Simulation summary

SCAN gives MgNi<sub>2</sub>Nb [#123] a volume of 14.7 Å³ per atom.
PET-OMAD-S (machine-learned potential) predicts that AlAu<sub>2</sub>Cd [#8] (remark: without LO-TO splitting) has a highest zone-center phonon frequency of 229 cm⁻¹.
PBEsol predicts that Au<sub>3</sub>Rb<sub>2</sub>CsBr<sub>6</sub> [#12] (remark: without LO-TO splitting) has a highest zone-center phonon frequency of 254 cm⁻¹.
LDA gives BaLi<sub>4</sub>P<sub>2</sub> [#166] (remark: doubtful: it includes the strain energy of another functional's geometry) a formation energy of -0.86 eV per atom.
r2SCAN gives Cd<sub>3</sub>Mg<sub>2</sub>S<sub>4</sub>Se [#160] (ε<sub>biax</sub> = +1.5% in the (10-10) plane, all other strains zero) a computed smallest direct gap of 1.535 eV.
rev-vdW-DF2 predicts that WSSe [#160] (ε<sub>biax</sub> = +1.5% in the (0001) plane, all other strains zero) (remark: without LO-TO splitting) has a highest zone-center phonon frequency of 402 cm⁻¹. As measured, WSSe (Janus 2H-type monolayer, P3m1) has a highest zone-centre phonon of 423 cm⁻¹ (monolayer, 10 K, Raman).
PBEsol+U gives Ag<sub>2</sub>BaO<sub>2</sub> [#141] a computed band gap of 1.77 eV.
PBEsol gives Zr2W2C3 [Imm2] (on the lattice of Ti2W2C3) a density of states within about 0.2 eV of the Fermi level of 0.370 states/eV per atom.